Computed values

With PET-OMAD-S (machine-learned potential), we obtain for Ge2TiSiN4 (space group I-4) (remark: without LO-TO splitting) a highest phonon wavenumber at q = 0 (without LO–TO splitting) of 826 cm⁻¹. Calculations on ordered Ga0.5Al1.5O3 (space group R3) (ε_biax = +0.75% in the (0001) plane) with DFT (LDA) (remark: without LO-TO splitting) yield a highest phonon wavenumber at q = 0 (without LO–TO splitting) of 725 cm⁻¹. Experimentally, unstrained CrSi2 (P6422) has a highest zone-centre phonon of 456 cm⁻¹ (single crystal, 295 K, circularly polarised Raman). Calculations on C40 chromium disilicide (uniaxial strain ∥ [0001]: +3%) with DFT-r2SCAN (remark: without LO-TO splitting) yield a highest phonon wavenumber at q = 0 (without LO–TO splitting) of 473 cm⁻¹. With DFT-PBE, we obtain for disilicon dinitride oxide (space group Cmc21) (uniaxial strain ∥ [010]: -2.4%) (remark: without LO-TO splitting) a highest phonon wavenumber at q = 0 (without LO–TO splitting) of 1035 cm⁻¹. Calculations on Zr3GeO8 (space group Immm) with SevenNet-l3i5 (machine-learned potential) (remark: without LO-TO splitting) yield a highest phonon wavenumber at q = 0 (without LO–TO splitting) of 761 cm⁻¹. Calculations on Si2CGe (space group P-4m2) with DFT-PBEsol (remark: without LO-TO splitting) yield a highest phonon wavenumber at q = 0 (without LO–TO splitting) of 623 cm⁻¹. Calculations on Tl2SnPbI6 (space group P4/mmm) with DFT-PBEsol (remark: without LO-TO splitting) yield a highest phonon wavenumber at q = 0 (without LO–TO splitting) of 129 cm⁻¹. With SevenNet-0+D3(BJ) (machine-learned potential), we obtain for CdBe4Se5 (space group I-4m2) (remark: without LO-TO splitting) a highest phonon wavenumber at q = 0 (without LO–TO splitting) of 543 cm⁻¹. With PET-MAD-S 1.6 (machine-learned potential), we obtain for Zr2N2O (space group P21/m) (ε_biax = -3% in the (001) plane) (remark: without LO-TO splitting) a highest phonon wavenumber at q = 0 (without LO–TO splitting) of 682 cm⁻¹. With DFT-PBEsol, we obtain for MgZnO2 (space group R-3m) (-0.8% uniaxial strain along [1-100]) (remark: without LO-TO splitting) a highest phonon wavenumber at q = 0 (without LO–TO splitting) of 537 cm⁻¹. In the lab, SiO2 (P42/mnm) at ambient pressure shows a highest zone-centre phonon of 966.2 cm⁻¹ (Raman). Calculations on silicon dioxide (space group P6322) (pressure: 8 GPa) with Tersoff (force field) (remark: without LO-TO splitting) yield a highest phonon wavenumber at q = 0 (without LO–TO splitting) of 1339 cm⁻¹. Experimentally, CdS (F-43m) has a highest zone-centre phonon of 246 cm⁻¹ (film, 4.1 nm, 100 K, in situ resonant Raman). Calculations on CdS (space group P63mc) (on the lattice of CdSe) with PBE+D3 (remark: without LO-TO splitting) yield a highest phonon wavenumber at q = 0 (without LO–TO splitting) of 246 cm⁻¹.